DFT results

Compound  Space group  Theory  V/N [A^3/atom]  measured
SnZnCu2SeS3  Cm, monoclinic  r2SCAN meta-GGA  20.6  -
Bi23WTe24Se24  P1  r²SCAN+rVV10  31.6  -
Sn15Ca8SiO40  Cm, monoclinic  HSE06 hybrid DFT  14.0  -
MoMnAs2  Pmn21  r2SCAN meta-GGA  16.1  -
Hf2Se  P6_3/mmc, hexagonal  r2SCAN meta-GGA  20.9  -
SnIn2ZnO6  R3, rhombohedral  HSE06 hybrid DFT  12.0  -
Y2GaTe  P63/mmc  DFT (PBEsol)  27.0  -
Ga3Ca2  Immm, orthorhombic  r2SCAN meta-GGA  23.0  -
Nb2Ti2SrO6  P4/mmm, tetragonal  r²SCANh  12.1  -
HgAg2SiTe3Se  Cm, monoclinic  r²SCAN+rVV10  29.4  -
MgTe  F-43m  r2SCAN meta-GGA  33.8  MgTe (P63mc): volume = 32.42 Å³/atom (diffraction)
InAg8  I4/mmm, tetragonal  r2SCAN meta-GGA  17.8  -
CaSb4Te7  P-3m1  HSE06+D3  30.6  -
ScNi  Pm-3m  r²SCAN+rVV10  15.4  volume = 15.94 Å³/atom (diffraction)
CdMg15Te8S8  C2, monoclinic  HSEsol  27.2  -
PtMgSi  Pnma, orthorhombic  r2SCAN meta-GGA  16.0  -